Computed values

1. Ra2P2S6 (#157): HSE06 calculated bandgap energy 3.19 eV
2. linnaeite (cobalt(II,III) sulfide): r²SCAN volume per atom 15.1 Å^3/atom; vs experiment: volume = 14.91 Å³/atom (diffraction)
3. Rh3YO6 (#19), (100) face: r²SCAN ionization energy 3.50 eV
4. Fe4BAs2 (#140): r2SCAN, with faces that a learned potential relaxed and DFT didn't E_f (5 nm NP, from slabs relaxed by MLIP, not DFT) 0.035 eV/atom
5. Fe7CrW12O48 (R3): r2SCAN+U ρ 4.81 g/cm³, energy relative to the most stable decomposition products 44 meV/atom
6. Zn3Ni8Si13 (#216), (110) face, spin polarisation off: r²SCAN surface energy γ 1.52 J/m2
7. Ga3Sc8Ca3S16 (#166): r2SCAN+rVV10 formation enthalpy -1.94 eV/atom
8. Bi6SrBa (#225): r2SCAN+rVV10 magnetic moment 0.00 μB/atom
9. m-gallium monotelluride: r2SCAN+D4 ρ 5.33 g/cm³, energy relative to the most stable decomposition products -89 meV/atom; vs experiment: density = 5.44 g/cm³ (monoclinic)
10. Sm(HCO2)3 (R3m): r2SCAN+rVV10 ρ 3.74 g/cm³, energy relative to the most stable decomposition products 113 meV/atom
11. Li12O4ICl3 (#229): r²SCAN ρ 2.61 g/cm³, energy relative to the most stable decomposition products 62 meV/atom, E_coh 3.66 eV/atom
12. Be3Si3B2As8 (P-4): r2SCAN+rVV10 magnetic moment 0.00 μB/atom
13. GaHgSbTe (#160): r2SCAN+rVV10 shear modulus G 22 GPa, Young's modulus E 58 GPa
14. Cd2Sn2Sb3As (C2): r2SCAN+rVV10 volume per atom 32.7 Å^3/atom
15. TaNi4Be (I4/mmm), (116) surface: RPBE RPBE ΔE_ads(*H) -0.53 eV, RPBE ΔE_ads(*N) -0.60 eV, difference in energy of adsorption (H minus N) at the GGA-RPBE level 0.07 eV
16. Be7Si11C4N14 (Pmc21): HSE06 magnetic moment 0.00 μB/atom